DFT results

formula  space group  system  functional  remark  result  measured
Au  Fm-3m  -  PET-OMAD-S (machine-learned potential)  -  mean atomic volume 16.9 Å³ per atom  volume = 16.96 Å³/atom (diffraction)
PdPt$_3$Si$_4$  #8  -  r2SCAN  -  density 11.13 g/cm³; mean nearest-neighbour distance 2.421 angstrom; lattice constant a 11.20 angstrom; unit cell dimension b 7.162 angstrom; lattice parameter c 8.193 angstrom; interaxial angle β in the conventional cell 133.1 deg  -
Ce$_2$LiO$_6$Os  #14  -  SevenNet-0 (machine-learned potential)  -  formation energy per atom -2.50 eV/atom  -
HfN$_4$Ti$_2$V  #160  under biaxial strain of -1.5% in the (0001) plane  PBEsol  -  mean atomic volume 9.5 Å³ per atom  -
Al$_4$Co$_2$Pt  #166  -  EAM (force field)  without LO-TO splitting  maximum zone-center phonon frequency (no LO-TO splitting) 293 1/cm  -
Cd$_3$Hg$_2$Se$_2$Te$_3$  #8  under biaxial strain of -0.8% in the (001) plane  PBEsol  doubtful: it relaxed to a cell whose proportions differ from the given one's by over 8%  mean atomic volume 31.7 Å³ per atom  -
Al$_5$Fe$_6$Ga  #65  moments aligned ferromagnetically  PBEsol  -  mean atomic volume 11.5 Å³ per atom  -
Ca6AlGaO2  Fm-3m  -  LDA  -  D(E) averaged from about 0.2 eV below to about 0.2 eV above E$_F$ 0.749 states/eV per atom  -
Cu$_2$LaLuO$_4$  #164  -  GAM  without LO-TO splitting  maximum zone-center phonon frequency (no LO-TO splitting) 658 1/cm  -
Cr$_2$FeGa  #216  -  mBEEF  doubtful  D(E) averaged from about 0.2 eV below to about 0.2 eV above E$_F$ 0.624 states/eV per atom; average electron speed at the Fermi level 1.387 10⁵ m/s; spin polarization around the Fermi energy -89.62 %; largest atomic spin magnetic moment 3.146 Bohr magnetons  -
CaNb$_2$O$_6$Sr  #123  -  r2SCAN  -  density 5.241 g/cm³; mean nearest-neighbour distance 2.169 angstrom; lattice constant a 4.018 angstrom; lattice parameter c 8.035 angstrom; ⟨d$_{NN}$⟩ (Nb site, 6-fold coordination) 2.009 angstrom  -
CoO$_6$Ti$_2$V  #146  -  PBE+U  -  largest atomic spin magnetic moment 2.670 Bohr magnetons  -